DFT (r2SCAN) gives the Sr-Mg-Ni compound SrMg₃Ni (Pm3̄m) a V/N of 24.7 Å3/atom.
DFT (r2SCAN) predicts that the Hf-Zr-Fe-Ir compound HfZrFeIr (F4̄3m) has a V/N of 17.0 Å3/atom.
DFT (r2SCAN) gives the Rh-Pd-Au-Bi compound RhPdAuBi (F4̄3m) a V/N of 17.7 Å3/atom.
r²SCAN+rVV10 gives NpCl₂F₅ (P1̄) a V/N of 18.9 Å3/atom.
DFT (r2SCAN) predicts that CaVO₅As (P2₁) has a V/N of 12.3 Å3/atom.
DFT (r2SCAN) predicts that the Mn-Fe-Ga compound Mn₄FeGa (C2/m) has a V/N of 13.3 Å3/atom.
DFT (r2SCAN) gives the La-Ru-In compound La₈RuIn₃ (P6₃mc) a V/N of 32.0 Å3/atom.
DFT (r2SCAN) predicts that Cs₂TlIn₃F₁₂ (cesium thallium indium fluoride) (R3̄m) has a V/N of 19.4 Å3/atom.
DFT (r2SCAN) predicts that Pt (I4/mmm) has a V/N of 15.5 Å3/atom. Measurements on Pt (Fm-3m) find a volume of 15.08 Å³/atom (diffraction).
DFT (r2SCAN) predicts that Na₂ZnO₄H₄ (P2₁/c) has a V/N of 9.5 Å3/atom.
r²SCAN+U predicts that Th4UO10 (R-3m) has a V/N of 14.5 Å3/atom.
DFT (r2SCAN) gives CdDy₂Ge₄O₁₂ (P1̄) a V/N of 13.9 Å3/atom.
DFT (r2SCAN) gives Nb6W2Mo (C2/m) a V/N of 17.1 Å3/atom.
r²SCAN+rVV10 gives C₂H₁₀F₁₀N₂Np₂ (C2/c) a V/N of 9.3 Å3/atom. When it is measured, the volume is 9.48 Å³/atom (193 K, diffraction).
DFT (r2SCAN) predicts that Li₃AgSe₂ (lithium silver selenide) (Ibam) has a V/N of 19.8 Å3/atom.
DFT (r2SCAN) predicts that Na₁₄Zn₂S₉ (sodium zinc sulfide) (P3̄) has a V/N of 23.1 Å3/atom.
DFT (r2SCAN) gives TaW (Pm-3m) a V/N of 16.8 Å3/atom.
r²SCAN+rVV10 predicts that C₁₂H₁₃ClN₂O (Pmn2₁) has a V/N of 9.9 Å3/atom.
r²SCAN+rVV10 gives C₁₃H₁₃N₃O₄ (P2₁) a V/N of 9.0 Å3/atom.
r²SCAN+rVV10 gives RbAgCuBr₆ (rubidium silver copper bromide) (Cm) a V/N of 29.2 Å3/atom.
DFT (r2SCAN) gives the Nb-W-Al compound Nb₁₄WAl (P4/mmm) a V/N of 17.8 Å3/atom.
DFT (r2SCAN) predicts that ScTiGe (scandium titanium germanide) (P6̄2m) has a V/N of 18.6 Å3/atom.
DFT (r2SCAN) gives Sr₂Au₃ZnGe₄ (strontium gold zinc germanide) (P4̄m2) a V/N of 21.2 Å3/atom.
r²SCAN+rVV10 predicts that TlAuI2Br6 (P-1) has a V/N of 35.5 Å3/atom.
r²SCAN+rVV10 gives C₁₂H₈CuN₂O₄ (C2/c) a V/N of 9.5 Å3/atom.
DFT (r2SCAN) gives Pd₂RhS₂ (palladium rhodium sulfide) (Ibam) a V/N of 15.5 Å3/atom.
r²SCAN+rVV10 predicts that C₂₆H₁₈F₈N₄O₈ (P1̄) has a V/N of 9.3 Å3/atom.
DFT (r2SCAN) gives the La-Pd-Cu compound LaPd₄Cu (Cmmm) a V/N of 17.8 Å3/atom.
r²SCAN+rVV10 gives FrRbVSe₃ (francium rubidium vanadium selenide) (C2/m) a V/N of 35.4 Å3/atom.
DFT (r2SCAN) gives pachnolite (NaCaAlF₆·H₂O) a V/N of 10.2 Å3/atom. In the lab, NaCaAlH2OF6 (P21/c) shows a volume of 10.29 Å³/atom (diffraction).
DFT (r2SCAN) gives Fe₅Sb₂ (iron antimonide) (Ibam) a V/N of 14.9 Å3/atom.
r²SCAN+rVV10 gives YbBr₂ (ytterbium bromide) (Pbcn) a V/N of 31.7 Å3/atom. In experiments on YbBr2 (Pnnm), the volume is 33.46 Å³/atom (diffraction).